DFT results

According to DFT-PBE, the (0 1 0) surface of ZrSn2 [Fddd, orthorhombic] (4.8 Å thick) has an average DOS within approximately ±0.2 eV of the Fermi level of 0.759 states/eV per atom.

According to r2SCAN+D3(BJ), the (0 1 0) surface of ordered Sn0.5Si0.5O2 [Cmmm, orthorhombic] (12.9 Å thick) has an ionization potential (IP) of 7.6 eV.

According to RPBE, Au [Fm-3m] has an average DOS within approximately ±0.4 eV of the Fermi level of 0.318 states/eV per atom, a Hill shear modulus of 16.16 GPa, an aggregate Young's modulus Y (VRH) of 46.43 GPa, an elastic constant C11 of 135.5 GPa, an elastic constant C12 of 115.9 GPa and an elastic constant C44 of 22.62 GPa. Measurements on Au (Fm-3m) find a shear modulus of 28.2 GPa (polycrystal), a Young's modulus of 78 GPa (fcc), a C11 of 190 GPa, a C12 of 169.7 GPa (single crystal, 0 K) and a C44 of 42 GPa (fcc, 298 K).

At the DFT-PBEsol level, CuNbO3 [R-3c, rhombohedral] shows a lattice parameter a of 5.148 Å, a c-axis length of 14.26 Å, a D_calc of 6.224 g/cc, a nearest-neighbor distance averaged over all atoms of 1.964 Å and a minimum interatomic distance of 1.954 Å.

According to vdW-DF-cx, the (0 1 0) surface of m-hafnium(IV) oxide (10.3 Å thick) has an ionization potential (IP) of 3.7 eV.

According to r2SCAN+rVV10, TiVMo2S8 [P-1, triclinic] (remark: doubtful) has a mean atomic volume of 18 Å^3/atom.

At the AM05 level, the (1 1 0) surface of IrRhZnGe [F-43m, cubic] (8.6 Å thick) shows a work function of 5.0 eV.

According to DFT-r2SCAN, NbVSn2O8 [Immm, orthorhombic] has a largest local spin magnetic moment μ_spin of 1.827 μB.

At the TPSS level, In_Ni in NiSnSb2 [R3m, rhombohedral] (1 of 7 replaced) shows an average DOS within approximately ±0.4 eV of the Fermi level of 0.486 states/eV per atom.

According to HSE06@PBE, the (1 1 1) surface of diamond cubic elemental silicon [Fd-3m, cubic] (H-passivated thin film, t = 12.6 Å) has an ionization potential (IP) of 5.1 eV.

According to DFT (LDA), a 2D slab of TaNbWSe4S2 [Cm, monoclinic] (number of layers: 2) (remark: doubtful: the gap is so narrow that the bands may be crossed or inverted) has a theoretical minimum direct band gap of 0.182 eV.

According to HSE06@PBE, PbHgSe2 [R3m, rhombohedral] has a theoretical minimum direct band gap of 1.221 eV.

According to PET-OMat-S (machine-learned potential), CuPt-ordered Ga0.5Al0.5As has a mean atomic volume of 24 Å^3/atom.

According to DFT-PBE, the (110) surface of Si3Ge2C3 [Fmm2] (11.9 Å film) has a theoretical VBM–CBM gap of 0.0 eV.

According to PW91, Nb_Ti (next to 2 Ge and 8 Si) in ordered TiGe0.5Si1.5 [P2, monoclinic] (Nb doping level: 25%) has an average DOS within approximately ±0.4 eV of the Fermi level of 0.293 states/eV per atom.

According to rev-vdW-DF2, neutral V_P (site 1 of 2) in boron monophosphide [P-6m2, hexagonal] (36-atom host supercell) has a theoretical largest energy gap near the Fermi level of 0.235 eV and a theoretical energy separation between the highest filled and lowest empty states of 0.000 eV. Measurements on undoped BP (F-43m) find a band gap of 2.0 eV (300 K).

At the DFT-PBEsol level, EuPtGa3 [Fmm2] shows an average DOS within approximately ±0.4 eV of the Fermi level of 1.060 states/eV per atom, a spin polarization P close to the Fermi level of 60.13 % and a largest local spin magnetic moment μ_spin of 6.671 μB.

According to PET-OMAD-S+D3(BJ) (machine-learned potential), TiSn2S6 [C2/m] has a B0 of 48 GPa.

According to DFT-PBE, the (0 1 0) surface of ordered Sn0.5Ge0.5Te [Cm, monoclinic] (8.6 Å thick) has an electron affinity (EA) of 4.0 eV.

At the SevenNet-0 (machine-learned potential) level, Ni_Co in ZrCo2 [Fd-3m, cubic] (1 of 16 replaced) shows a substitutional energy of -0.2 eV.

According to DFT-PBEsol, the (100) surface of Ni2TlSe2 [I4/mmm] (7.6 Å film) has a surface energy of 0.5 J/m².

According to DFT-PBEsol, lonsdaleite (C) [P63/mmc] has a mean atomic volume of 6 Å^3/atom. In experiments on C (P63/mmc), the volume is 5.66 Å³/atom (diffraction).

According to DFT-PBEsol, the (1 0 0) surface of monoclinic cobalt monogermanide (5.6 Å thick) has an average DOS within approximately ±0.2 eV of the Fermi level of 0.797 states/eV per atom.

At the MACE-MPA-0 (machine-learned potential) level, neutral V_In (site 1 of 2) in Rh2O3(III)-type diindium trioxide (oxygen-rich, 40 atoms/cell) shows a formation energy of 3.1 eV.

According to revPBE+D3(BJ), the (0 1 0) surface of PbGeO4 [Cmmm, orthorhombic] (13.7 Å thick) has an ionization potential (IP) of 7.2 eV.

At the MACE-MPA-0 (machine-learned potential) level, TiPdSi2 [Pmc21, orthorhombic] shows a lowest Γ-point phonon frequency excluding acoustic modes (imaginary reported as negative) of 48.23 1/cm.

According to B3LYP, the (1 0 0) surface of ordered Hf0.5Ti0.5O2 [C2/m, monoclinic] (18.3 Å thick) has a theoretical minimum direct band gap of 4.078 eV.

According to DFT-PBEsol, the (110) surface of Mo [Im-3m] (15.7 Å film) has a work function of 4.6 eV. Measurements on it find a work function of 4.95 eV ((110) face).

According to TPSS, the (0 1 0) surface of Cd3S2Se [Imm2, orthorhombic] (6.3 Å thick) (remark: doubtful: it includes the strain energy of another functional's geometry) has a surface energy of 0.4 J/m².

At the DFT-PBEsol level, the (1 1 0) surface of Na2CdPb [F-43m, cubic] (8.0 Å thick) shows a work function of 3.1 eV.

According to PBE+D3, Sn3SiO8 [P2] (remark: doubtful) has a directional harmonic mean hole mass ⟨1/mh*⟩⁻¹ of 2.214 m_e.

At the DFT-PBEsol level, neutral V_Cu in Al2Cu [P-3m1, trigonal] (27-atom host supercell) shows an avg. 1NN radial relaxation around the defect (+ outward, − inward) of -0.007 Å and a maximum host-atom displacement Δr_max of 0.087 Å.